[rev-vdW-DF2] Ge₂N₂ICl (space group #7): heat of formation = -0.33 eV per atom
[r2SCAN meta-GGA] Co₃Ir (space group #194): net spin moment = 1.62 μ_B/atom
[DFT (PBE)] CuBe₃ (space group #160): modulus of rigidity = 139 GPa, modulus of elasticity = 310 GPa
[DFT (PBE)] Sc₄Rh₇Ge₆ (space group #229): heat of formation = -0.92 eV per atom
[DFT (PBE)] Be2SiO4 (space group I-42d): density ρ = 3.14 g/cm³, energy relative to competing phases = 81 meV atom⁻¹, cohesive energy = 6.18 eV per atom; vs measured: Be2SiO4 (phenacite, R-3): density 2.96 g/cm³ (298 K, X-ray diffraction)
[r2SCAN meta-GGA] CaHgSn (space group #186): heat of formation = -0.60 eV per atom
[r2SCAN+rVV10] Rb₂Te (space group #164): density ρ = 3.79 g/cm³, cohesive energy = 2.46 eV per atom; vs measured: Rb2Te (phase not stated): density 3.62 g/cm³ (pycnometric)
[r2SCAN meta-GGA] B₂O₃ (space group #9): energy relative to competing phases = 26 meV atom⁻¹
[r2SCAN meta-GGA] Mn2O3(OH) (space group Pmc21): largest atomic magnetic moment = 3.18 Bohr magnetons, spontaneous magnetization = 0.00 T, lowest energy among non-FM spin configurations, referenced to FM = -57 meV per magnetic atom
[HSE06 hybrid DFT] ZnMn2O3 (space group P-4m2): V/N = 12.7 Å3/atom
[r2SCAN+rVV10] Cs₃ThCl₇ (space group #166): V/N = 38.6 Å3/atom
[r2SCAN meta-GGA] Li₅PbSn (space group #160): net spin moment = 0.00 μ_B/atom
[r2SCAN meta-GGA] Ru3Ir4B5 (space group P-6m2): heat of formation = -0.25 eV per atom
[r2SCAN meta-GGA] GdScIr₄ (space group #216): bulk elastic modulus = 221 GPa
[r2SCAN+U] LiNiScV₂O₈ (space group #8): V/N = 11.6 Å3/atom
[DFT (PBE)] D022 TaAl₃ (space group #139): heat of formation = -0.32 eV per atom; vs measured: formation enthalpy -95.3 kJ/mol (298 K, Knudsen effusion mass spectrometry)
[r2SCAN+U] Ni8O9 (space group Immm) (remark: the magnetic order is undecided): largest atomic magnetic moment = 1.64 Bohr magnetons, spontaneous magnetization = 0.05 T, abs((N_↑ − N_↓)/(N_↑ + N_↓)) at EF = 45 %, lowest energy among non-FM spin configurations, referenced to FM = -24 meV per magnetic atom
[r2SCAN meta-GGA] Na3InP2 (space group I-42d): heat of formation = -0.52 eV per atom
[r2SCAN+rVV10] CdVO₃ (space group #62): V/N = 13.2 Å3/atom; vs measured: volume 13.39 Å³/atom (diffraction)
[r2SCAN meta-GGA] Cs₂BaXeO₆ (space group #225): net spin moment = 0.00 μ_B/atom
[derived from a Pourbaix diagram (r2SCAN+U, with tabulated energies of ions and oxides)] NiTa₂O₆ (space group #136): max. ΔG_pbx per Ni atom (pH 0, 1.23 to 1.8 V) = 0.78 eV
[r2SCAN meta-GGA] orthorhombic MnCoGe: abs((N_↑ − N_↓)/(N_↑ + N_↓)) at EF = 84 %
[r2SCAN+rVV10] TaPb₇S₂ (space group #164): V/N = 26.7 Å3/atom
[DFT (PBE)] ordered Zr₀.₅Ti₀.₅Cu (space group #156): heat of formation = -0.11 eV per atom